B1 HfC; PBEsol; average volume per atom: 12 Å3/atom
SrPb3Se4 (Pm-3m, No. 221); PBE; average volume per atom: 30 Å3/atom
AlN (F-43m, No. 216); PBE; average volume per atom: 11 Å3/atom [measured: AlN (P63mc): volume 10.43 Å³/atom (diffraction)]
Hf2Ge (I4/mcm), +1.2% biaxial strain in the (001) plane; r2SCAN; average volume per atom: 20 Å3/atom
B19 MoPt; PET-OMAD-S (machine-learned potential); average volume per atom: 15 Å3/atom
hcp Sc (P63/mmc); PW91; average volume per atom: 24 Å3/atom [measured: volume 24.81 Å³/atom (diffraction)]
TaNbMoP3 (P-6, No. 174); PBE; average volume per atom: 15 Å3/atom
HfTi2CN2 (P-3m1); PBE; average volume per atom: 11 Å3/atom
Cs2PtC2 (P-3m1, No. 164); PBEsol; average volume per atom: 28 Å3/atom [measured: volume 28.71 Å³/atom (diffraction)]
ScAlN2 (R3m), +1.6% uniaxial strain along [1-100]; PET-MAD-S 1.6 (machine-learned potential); average volume per atom: 12 Å3/atom
rhombohedral Al4C3, under an applied pressure of 8 GPa; PET-OMat-S (machine-learned potential); average volume per atom: 11 Å3/atom [measured: Al4C3 (R-3m) at ambient pressure: volume 11.42 Å³/atom (diffraction)]
Rh2P (Fm-3m, No. 225); PBEsol; average volume per atom: 14 Å3/atom [measured: volume 13.85 Å³/atom (diffraction)]